B1 Mn2 (P6$_{2}$22) by r²SCAN => theoretical electronic band gap 0.00 eV; vs expt.: B1 Mn2 (phase not stated): band gap 0 eV (a metal, no gap)
Cu2 Ge2 Y1 (I4/mmm) by r²SCAN => theoretical electronic band gap 0.00 eV
B1 Ca1 N2 Na1 (Cmcm) by HSE06 => theoretical electronic band gap 3.07 eV
Bi1 Br6 Y1 (C2/m) by HSE06 => theoretical electronic band gap 3.72 eV
NaTl2Cl3 (I4/mmm) by DD-r2SCANH with spin-orbit coupling => theoretical electronic band gap 4.36 eV
Ag2 Ca1 Lu2 S5 (C2/m) by HSE06 => theoretical electronic band gap 2.38 eV
Cr2MoO6 (P42/mnm) by PBE => theoretical electronic band gap 0.10 eV
marcasite FeS$_{2}$ by HSE06 => theoretical electronic band gap 2.24 eV
Gd1 Ni4 P2 (P4$_{2}$/mnm) by r²SCAN => theoretical electronic band gap 0.00 eV
Cs2 F6 Hf1 (P$\bar{3}$m1) by r²SCAN => theoretical electronic band gap 8.28 eV
RaCaSn (P4/nmm) by HSE06 => theoretical electronic band gap 0.61 eV
In1 La2 Mn1 O6 (P2$_{1}$/c) by r2SCAN+U+rVV10 => theoretical electronic band gap 1.70 eV
Ga1 In3 P4 (I$\bar{4}$2m) by HSE06 => theoretical electronic band gap 1.61 eV; vs expt.: In0.75Ga0.25P (P63mc): band gap 1.6 eV (nanostructure, 10 K, photoluminescence assigned to band-to-band emission)
La3 Sb1 Te3 (R3c) by HSE06 => theoretical electronic band gap 0.98 eV
Cl2 Hg3 (Pa$\bar{3}$) by HSE06 => theoretical electronic band gap 3.18 eV
K2 La3 Se6 Tl1 (C2/m) by r2SCAN+rVV10 => theoretical electronic band gap 2.36 eV
BaMg5As4 (I-4m2) by HSEsol => theoretical electronic band gap 1.62 eV
Cs1 F6 Pd1 Tl1 (F$\bar{4}$3m) by HSE06 => theoretical electronic band gap 2.40 eV
Bi3 Hf1 Rh3 Zr2 (Imm2) by HSE06 => theoretical electronic band gap 1.32 eV
Cs2 Fe1 O8 S2 (C2/m) by r²SCAN => theoretical electronic band gap 1.27 eV
Al2 C3 N6 (Cmmm) by PBE => theoretical electronic band gap 2.57 eV
Bi1 I4 Li5 (C2/m) by HSE06 => theoretical electronic band gap 1.42 eV
Cu2 O4 S1 (Fddd) by PBE => theoretical electronic band gap 1.59 eV
Mn4As3 (I-4m2) by r²SCAN => theoretical electronic band gap 0.00 eV
Ba1 Mn1 Na2 O8 V2 (P$\bar{3}$) by r²SCAN => theoretical electronic band gap 2.07 eV
Bi1 O4 Sb1 Tl2 (C2) by HSE06 => theoretical electronic band gap 1.70 eV
Ba1 Cd1 Se2 (I4/mcm) by r2SCANh => theoretical electronic band gap 2.43 eV
Li1 Nd1 O2 (P4/mmm) by HSE06 (remark: 4f levels left out) => theoretical electronic band gap 2.01 eV
F6 H1 Lu2 Na1 (P3) by HSE06 => theoretical electronic band gap 6.06 eV
Al1 O6 Ta1 Th1 (Cm) by r²SCAN => theoretical electronic band gap 4.27 eV
KCaCl3 (Pnma) by HSE06 => theoretical electronic band gap 6.99 eV
Ga1 Ge1 Se1 (R$\bar{3}$m) by HSE06 => theoretical electronic band gap 1.02 eV